Computed values

At the PBEsol level, the (100) surface of GeSiO4 (Pmn21) (7.0 Å film) shows a VBM depth below vacuum of 6.94 eV.
According to r2SCAN, ZrO2(001) (Pnma) (thickness t = 14.5 Å) has a VBM depth below vacuum of 6.40 eV.
At the r2SCAN level, CdO(110) (F-43m) (thickness t = 3.5 Å) shows a VBM depth below vacuum of 5.83 eV.
At the SCAN level, Li3Bi(0001) (P6_3/mmc) (thickness t = 12.7 Å) shows a VBM depth below vacuum of 3.06 eV. When Li3Bi (Fm-3m) is measured, the ionisation energy is 3.6 eV (photoemissive threshold).
According to PBEsol, a 2D form of BiSbI5Br (remark: doubtful) has a VBM depth below vacuum of 6.23 eV.
According to rSCAN, a 2D form of ordered AlSe0.5S0.5 has a VBM depth below vacuum of 6.38 eV.
At the HSE06@PBE level, the (10-10) surface of MgS (P63mc) (10.3 Å film) shows a VBM depth below vacuum of 6.80 eV.
At the PBE level, ordered Ga0.5Al0.5Sb(010) (Cm) (thickness t = 11.0 Å) shows a VBM depth below vacuum of 4.66 eV.
According to LDA, a 2D form of BiSb5Te9 (Cm) (layer count 2) has a VBM depth below vacuum of 5.11 eV.
At the r2SCAN level, tetragonal SrTiO3(100) (I4/mcm) (thickness t = 8.2 Å) shows a VBM depth below vacuum of 6.40 eV. In the lab, SrTiO3 (cubic perovskite, Pm-3m) shows an ionisation energy of 7.5 eV ((001) face, photoelectron spectroscopy).
According to RPBE, ordered Sc0.5Al0.5N(10-10) (R-3m) (thickness t = 5.3 Å) has a VBM depth below vacuum of 4.34 eV.
At the r2SCAN level, P_S in a sheet of InS (12.5% P substitution) (remark: doubtful) shows a VBM depth below vacuum of 6.31 eV.
At the r2SCAN level, a 2D form of ordered MoS1.5Te0.5 shows a VBM depth below vacuum of 5.62 eV.
At the PBEsol level, ordered Sn0.25Ge0.75(11-20) (R3m) (slab thickness 8.5 Å, H-passivated) shows a VBM depth below vacuum of 4.46 eV.
According to r2SCAN, rock salt LiI(110) (thickness t = 10.6 Å) has a VBM depth below vacuum of 6.03 eV. Measurements on LiI (Fm-3m) find an ionisation energy of 7.3 eV (photoemission threshold).
According to r2SCAN, NiZnAs2Te2(100) (Pmn2_1) (thickness t = 4.3 Å) has a VBM depth below vacuum of 5.07 eV.